compound	space group	system	functional	remark	result	experiment
HfRu$_4$Si$_2$Zr	#123	-	r2SCAN meta-GGA	-	magnetic moment 0.00 μB/atom	-
silicon(IV) sulfide	#137	-	r2SCAN meta-GGA	-	bulk modulus 28 GPa	-
Nb$_5$O$_{16}$Ru$_3$	#35	-	r2SCAN meta-GGA	-	density 6.23 g/cm³; energy above competing phases 45 meV/atom; cohesive energy 6.34 eV/atom; states at Fermi level 0.06 per eV per atom	-
Ba$_6$CsO$_{21}$Zr$_7$	#148	neutral oxygen-site vacancy	r2SCAN meta-GGA	-	change of the net moment by a vacancy 0.00 μB	-
NaAl3As2Te2	P-4m2	face: (0 0 1)	r2SCAN+rVV10	with most of the surface rearranged	share of the equilibrium shape on {001} 54 %	-
Lu2Sc2O4(OH)2Se	R3m	-	G0W0@r2SCAN (with r2SCAN's spin-orbit coupling added)	-	theoretical least direct gap by G0W0 with spin-orbit coupling 2.89 eV; theoretical excess of the least direct gap over the band gap by G0W0 with spin-orbit coupling 0.00 eV	-
CuPt$_2$Se$_6$	#162	-	r2SCAN+D4	-	shear modulus 28 GPa; Young's modulus 73 GPa	-
GeHfK$_2$O$_5$	#63	-	r2SCAN meta-GGA	-	electronic permittivity by r2SCAN 3.30	-
CuGa$_3$La$_2$	#187	-	r2SCAN meta-GGA	-	theoretical band gap 0.00 eV	-
C$_4$Sc$_3$Ti$_3$	#164	-	r2SCAN meta-GGA	the magnetic order is undecided	magnetic moment 0.03 μB/atom	-
SnTe$_{20}$Zn$_{19}$	#81	spin polarisation off	r2SCAN+rVV10	-	volume 28.9 Å³/atom	-
Cl$_2$MgO$_2$Sr$_2$	#139	-	r2SCAN+rVV10	-	shear modulus 44 GPa; Young's modulus 109 GPa	-
Cu$_3$N$_{12}$Zr$_8$	#166	-	DFT (PBEsol)	-	volume 13.5 Å³/atom	-
LiCuAl2Se4	Pc	-	r2SCAN+rVV10	-	magnetic moment 0.00 μB/atom	-
B$_5$DyMgO$_{10}$	#14	-	r2SCAN meta-GGA	4f moments left out	magnetic moment 0.00 μB/atom	-
CsSe$_3$Ta$_3$	#176	-	r2SCAN meta-GGA	-	largest atomic moment 0.39 μB; magnetisation 0.00 T; size of the spin polarisation at Fermi level 0.00 %; lead of parallel spins over the best other order -33 meV per magnetic atom	-
(100) F$_6$K$_3$Lu surface	#206	-	r2SCAN meta-GGA	-	surface energy 0.40 J/m2	-
pyrochlore Y2Ge2O7	Fd-3m	start: r²SCAN	GW (G0W0@r2SCAN)	-	theoretical band gap 5.93 eV	-
SiO2	I-42d	-	HSE06 hybrid DFT	-	theoretical least direct gap 7.86 eV	SiO2 (P42/mnm): optical gap 8.75 eV (single crystal, 290 K, optical absorption threshold)
(0001) O$_{11}$Tc$_2$Ti$_2$ surface	#166	-	r2SCAN+rVV10	-	semilocal ionisation energy 8.00 eV; semilocal electron affinity 5.68 eV	-
MgCoGa	P4/nmm	-	r2SCAN meta-GGA	-	shear modulus 50 GPa; Young's modulus 123 GPa	-
InNa$_5$O$_4$	#59	-	r2SCAN meta-GGA	-	bulk modulus 56 GPa	-
Ba$_2$CsHf$_2$O$_{12}$RbTa$_2$	#38	-	r2SCAN meta-GGA	-	bulk modulus 96 GPa	-
(0001) C$_8$CsP$_4$Se$_8$Ta$_{16}$ surface	#187	slab: large	r2SCAN meta-GGA	-	adsorption energy of O by r2SCAN 2.43 eV	-